Computed values

Q: What does PET-OMat-S (machine-learned potential) give for Mn3Si (Pm-3m)?
A: The volume is 11.7 Å³/atom.
Measurements on Mn3Si (Fm-3m) find a volume of 11.67 Å³/atom (diffraction).